As2BiMg3P (P-6m2, no. 187), under an applied pressure of 1 GPa | DFT-PBEsol | volume 28 Å³/atom
zinc-blende InSb (F-43m), +2% uniaxial strain along [001], other dimensions held | PET-OMat-S (machine-learned potential) | lowest optical phonon at the zone centre (negative if imaginary) 156.1 cm⁻¹
CNTiW (R3m, no. 160) | PET-OMAD-S (machine-learned potential) | volume 10 Å³/atom
open-framework Si (Si24), -3% equibiaxial strain in (100) | r2SCAN+rVV10 | mean electron effective mass 0.29 m_e; vs expt.: unstrained Si (phase not stated): electron mass = 0.19 m_e (lowest value of the anisotropic mass)
CuI, free-standing 2D crystal, uniaxial strain of +3% in the sheet plane, transverse to the shortest primitive vector, no Poisson relaxation | PBEsol+D3(BJ) | electron affinity 2.6 eV
BrClH4MnO2 (Cm, no. 8) | DFT-PBE | net magnetic moment 0.6 μB/atom
CsCl-type CuY | DFT-PBE | elastic Debye temperature 284.9 K; vs expt.: CuY (Pnma): Debye temperature = 260 K (calorimetric, calorimetry 2-80 K)
C3GeSi4 (Cm, no. 8) | DFT-PBEsol | density of states within about 0.2 eV of the Fermi level 0.147 states/eV per atom